Computed values

1. Sr₆Sn₂NS [Fm3̄m]: r²SCAN+rVV10 atomic volume 31.5 Å^3/atom
2. Rb₃CaNp₂S₆ [C2/m]: r²SCAN+rVV10 atomic volume 28.0 Å^3/atom
3. Cs₂Ce₂CdS₆ [C2/m]: r²SCAN+rVV10 atomic volume 31.2 Å^3/atom
4. PuC₁₀O₂N₂H₁₀Cl₄ [P1̄]: r²SCAN+rVV10 atomic volume 12.5 Å^3/atom [experimental value: volume = 12.79 Å³/atom (100 K, diffraction)]
5. NiRh2Ir8 [C2/m]: r²SCAN atomic volume 13.8 Å^3/atom
6. Sc₂TiAuO [P4/mmm]: r²SCAN atomic volume 15.6 Å^3/atom
7. K₂OsBr₂Cl₄ [C2/m]: r²SCAN+rVV10 atomic volume 26.7 Å^3/atom
8. Y3In [I4/mmm]: r²SCAN atomic volume 29.0 Å^3/atom
9. TlPbInF₆ [Imma]: r²SCAN atomic volume 18.4 Å^3/atom
10. CaW₂O₆ [C2/m]: r²SCAN+U atomic volume 13.2 Å^3/atom
11. SrNi₄In₂ [I4/mcm]: r²SCAN atomic volume 17.5 Å^3/atom
12. Fr₂RbF₃ [Immm]: r²SCAN atomic volume 27.0 Å^3/atom